MnLi4F7 (F-43m, #216) | PBE | density 2.434 g/cm³ | mean distance to the nearest neighbour 1.857 Å | lattice constant a 8.380 Å | mean distance from the Mn site to its 6 nearest neighbours 1.976 Å
ordered Mg0.5Zn0.5S (P-4m2, #115) | PBE | density 2.954 g/cm³ | mean distance to the nearest neighbour 2.395 Å | lattice constant a 3.936 Å | lattice constant c 5.581 Å | mean distance from the S site to its 4 nearest neighbours 2.413 Å
CoPt2HfSi4 (Pm, #6) | PBE | density 9.983 g/cm³ | mean distance to the nearest neighbour 2.431 Å | lattice constant a 5.609 Å | lattice constant b 3.561 Å | lattice constant c 6.162 Å | β of the conventional cell 91.03 °
ScLa3O6 (P3m1, #156) | PBE | density 6.036 g/cm³ | mean distance to the nearest neighbour 2.314 Å | lattice constant a 3.843 Å | lattice constant c 12.00 Å | mean distance from the Sc site to its 4 nearest neighbours 2.182 Å
3C-GeC, +3% isotropic strain within the (001) plane | PBEsol | density 5.697 g/cm³ | mean distance to the nearest neighbour 2.002 Å | shortest distance from Ge to its first shell of neighbours 2.002 Å | longest distance from Ge to its first shell of neighbours 2.002 Å | strain normal to the (001) plane -2.141 %
RuAl (R-3m, #166) | r2SCAN | density 7.659 g/cm³ | mean distance to the nearest neighbour 2.568 Å | lattice constant a 2.852 Å | lattice constant c 11.82 Å | mean distance from the Ru site to its 12 nearest neighbours 2.710 Å [experiment: RuAl (CsCl type (B2), Pm-3m): density 7.87 g/cm³ (theoretical density)]
V6GeGa (Pm-3, #200) | PBEsol | density 7.030 g/cm³ | mean distance to the nearest neighbour 2.414 Å | lattice constant a 4.730 Å | mean distance from the Ga site to its 12 nearest neighbours 2.650 Å
HfCrCN (P4/mmm, #123) | PBE | density 9.933 g/cm³ | mean distance to the nearest neighbour 2.188 Å | lattice constant a 3.094 Å | lattice constant c 4.479 Å | mean distance from the Cr site to its 6 nearest neighbours 2.205 Å
TaSbS5 (I4mm, #107), under 20 GPa | PBEsol | density 5.458 g/cm³ | mean distance to the nearest neighbour 2.281 Å | mean distance from the S site to its 2 nearest neighbours 2.361 Å
MgLi (P-6m2, #187) | PBE | density 1.220 g/cm³ | mean distance to the nearest neighbour 3.106 Å | lattice constant a 3.113 Å | lattice constant c 5.065 Å | mean distance from the Mg site to its 12 nearest neighbours 3.109 Å
SnCs2I6 (Fm-3m, #225), +2% [001] uniaxial strain | PBEsol | density 4.913 g/cm³ | mean distance to the nearest neighbour 3.135 Å | shortest distance from Sn to its first shell of neighbours 2.869 Å | longest distance from Sn to its first shell of neighbours 2.879 Å | mean transverse strain -0.699 %
TlAgSr2O4 (P4/mmm, #123) | PBE | density 5.855 g/cm³ | mean distance to the nearest neighbour 2.250 Å | lattice constant a 4.213 Å | lattice constant c 8.813 Å | mean distance from the Tl site to its 6 nearest neighbours 2.195 Å
AlInPSb (Pmm2, #25) | PBEsol | density 4.533 g/cm³ | mean distance to the nearest neighbour 2.522 Å | lattice constant a 4.203 Å | lattice constant b 4.271 Å | lattice constant c 6.010 Å | mean distance from the Al site to its 4 nearest neighbours 2.535 Å
cubic CoGe | PBE | density 8.772 g/cm³ | mean distance to the nearest neighbour 2.379 Å | lattice constant a 4.636 Å | mean distance from the Ge site to its 13 nearest neighbours 2.667 Å [experiment: a = 4.637 Å (cubic B20 (FeSi type), powder, earlier published value); CoGe (Ni3Sn4 type, C2/m): density 8.24 g/cm³ (pycnometric)]
AgBi3 (Cmmm) | r2SCAN | density 10.67 g/cm³ | mean distance to the nearest neighbour 3.312 Å | lattice constant a 6.624 Å | lattice constant b 8.480 Å | lattice constant c 4.073 Å | mean distance from the Bi site to its 12 nearest neighbours 3.480 Å
HfGeTa2O8 (Pmm2) | r²SCAN+rVV10 | density 8.955 g/cm³ | mean distance to the nearest neighbour 2.008 Å | lattice constant a 3.382 Å | lattice constant b 3.644 Å | lattice constant c 11.15 Å | mean distance from the Ta site to its 4 nearest neighbours 1.963 Å
AgLi3Br4 (R-3m, #166) | PBEsol | density 4.486 g/cm³ | mean distance to the nearest neighbour 2.735 Å | lattice constant a 3.882 Å | lattice constant c 38.14 Å | mean distance from the Br site to its first shell of neighbours 2.723 Å
InGaSb2 (P1), Cm order with 58% unlike pairs | PBEsol | density 5.630 g/cm³ | mean distance to the nearest neighbour 2.696 Å
VSi2 (I4/mmm) | PBE | density 4.619 g/cm³ | mean distance to the nearest neighbour 2.566 Å | lattice constant a 3.141 Å | lattice constant c 7.804 Å | mean distance from the V site to its 10 nearest neighbours 2.576 Å [experiment: VSi2 (CrSi2 type, P6222): density 4.71 g/cm³ (X-ray)]
GaIn2BAs4 (Pm, #6) | PBEsol | density 5.603 g/cm³ | mean distance to the nearest neighbour 2.315 Å | lattice constant a 6.517 Å | lattice constant b 3.939 Å | lattice constant c 7.041 Å | β of the conventional cell 90.03 °
Be2NiMgAl2 (Pm), at 12 GPa | PBE | density 3.554 g/cm³
half-Heusler LuNiBi (F-43m) | PBEsol | density 11.70 g/cm³ | mean distance to the nearest neighbour 2.733 Å | lattice constant a 6.310 Å | mean distance from the Lu site to its 4 nearest neighbours 2.733 Å [experiment: a = 6.335 Å (polycrystal, powder X-ray diffraction)]
Cr7W (P2/m, #10) | PBEsol | density 9.630 g/cm³ | mean distance to the nearest neighbour 2.425 Å | lattice constant a 2.513 Å | lattice constant b 8.049 Å | lattice constant c 4.742 Å | β of the conventional cell 100.0 °
ZrPbLa2O6 (R-3, #148) | PBEsol | density 6.925 g/cm³ | mean distance to the nearest neighbour 2.191 Å | lattice constant a 6.154 Å | lattice constant c 14.75 Å | mean distance from the Zr site to its 6 nearest neighbours 2.102 Å
InAgRb2Br6 (Fm-3m, #225), -1.2% isotropic strain within the (001) plane | PBEsol | density 4.595 g/cm³ | mean distance to the nearest neighbour 2.899 Å | shortest distance from Br to its first shell of neighbours 2.666 Å | longest distance from Br to its first shell of neighbours 2.794 Å | strain normal to the (001) plane 1.005 %
Al2NbTi3C2 (P-3m1, #164), ordered P-3m1 structure with 17% unlike-atom pairs | LDA | density 4.853 g/cm³ | mean distance to the nearest neighbour 2.276 Å | lattice constant a 3.021 Å | lattice constant c 27.22 Å
SnS2 (P6_3/mmc, #194) | PBE+D3(BJ) | density 4.584 g/cm³ | mean distance to the nearest neighbour 2.624 Å | lattice constant a 3.587 Å | lattice constant c 11.89 Å | shortest distance from Sn to another atom 2.624 Å [experiment: SnS2 (hexagonal, P-3m1): density 4.51 g/cm³]
Al2AgCo (P4/mmm, #123), collinear AFM, moments changing sign from one (110) plane to the next | PBEsol | density 6.754 g/cm³ | mean distance to the nearest neighbour 2.538 Å
griceite (LiF), +1.6% [001] uniaxial strain | PBEsol | density 2.674 g/cm³ | mean distance to the nearest neighbour 1.991 Å | shortest distance from Li to its first shell of neighbours 1.991 Å | longest distance from Li to its first shell of neighbours 2.031 Å | mean transverse strain -0.402 % [experiment: unstrained LiF (cubic, Fm-3m): density 2.635 g/cm³ (293 K)]
Mo3SiC4 (P-43m, #215) | PBEsol | density 6.278 g/cm³ | mean distance to the nearest neighbour 1.931 Å | lattice constant a 4.583 Å | mean distance from the Mo site to its 4 nearest neighbours 2.024 Å
YAl5N6 (P3m1) | PBEsol | density 3.697 g/cm³ | mean distance to the nearest neighbour 1.920 Å | lattice constant a 3.199 Å | lattice constant c 15.60 Å | mean distance from the Y site to its 4 nearest neighbours 2.161 Å
Ni4Ru4Ge3Si5 (Pm, #6) | PBEsol | density 7.939 g/cm³ | mean distance to the nearest neighbour 2.355 Å | lattice constant a 6.155 Å | lattice constant b 3.017 Å | lattice constant c 11.23 Å | β of the conventional cell 90.14 °